C2H18HgN2O12S2 in P-1, #2, at 1 GPa by DFT (LDA) → computed band-gap energy 3.44 eV
CuInSn2O6 in R3, #146, -1.5% uniaxial strain along [0001] by DFT-HSE06 (remark: doubtful) → computed band-gap energy 0.41 eV
weberite-type Gd3NbO7 in C2221, #20, at 15 GPa by DFT-HSE06 → computed band-gap energy 4.04 eV
PbMgS2 in P3m1, #156, at 8 GPa by AM05 → computed band-gap energy 0.78 eV
K3Na2AuO2Te in P-4m2, #115 by DFT-r2SCAN → computed band-gap energy 1.77 eV
MnS2 in P63mc, #186, spins 90° spiral by rev-vdW-DF2 → computed band-gap energy 0.00 eV; vs expt.: MnS2 (Pa-3): band gap 2.0 eV (approximate value quoted from Zhou et al.)
As4SeO7 in P-1, #2 by HSE06+D3(BJ) → computed band-gap energy 3.54 eV
HgGaSbSe in R3m, #160, on the lattice of HgGaSbTe by DFT-HSE06 → computed band-gap energy 0.00 eV
InSn3 in I-42d, #122 by DFT-r2SCAN → computed band-gap energy 0.00 eV
Mg5Zr4 in I4/mmm, #139, -2% biaxial strain in the (110) plane by DFT-PBEsol → computed band-gap energy 0.00 eV
rock-salt NbC in Fm-3m, +0.8% biaxial strain in the (110) plane by DFT-HSE06 → computed band-gap energy 0.00 eV; vs expt.: unstrained NbC (Fm-3m): band gap 0 eV (a metal, no gap)
MgZnHg2Te4 in I-42m, #121 by B3LYP → computed band-gap energy 1.18 eV
Pd2In in C2/m by BEEF-vdW → computed band-gap energy 0.00 eV
Y3MnAl3SiGe in P-6, #174, spins alternating (0001) planes by DFT-r2SCAN → computed band-gap energy 0.00 eV
C9H4ClN3S2 in P21/c by PBEsol0 → computed band-gap energy 2.99 eV
NiPt3Si8 in Pm-3m, #221, +1.2% biaxial strain in the (110) plane by DFT-PBEsol → computed band-gap energy 0.00 eV
Pr2SeH4 in R-3m, #166 by MGGAC → computed band-gap energy 0.00 eV
Pb3Mg2Se5 in R-3m, #166 by DFT (LDA) → computed band-gap energy 0.35 eV
SrLaNaSTe2 in Cmcm, #63 by DFT-HSE06 → computed band-gap energy 1.79 eV
Ta2CrTe6 in C2/m by DFT-PBEsol → computed band-gap energy 0.00 eV
Pd5Ag2Cu2Sn3 in Imm2, #44 by DFT-HSE06 → computed band-gap energy 0.00 eV
TaCo in P4/nmm, #129 by HSEsol → computed band-gap energy 0.00 eV
MgPt5Al2 in I4/mmm, #139 by DFT-PBEsol → computed band-gap energy 0.00 eV
BaMg2Ag3 in P4/mmm, #123 by DFT-HSE06 → computed band-gap energy 0.00 eV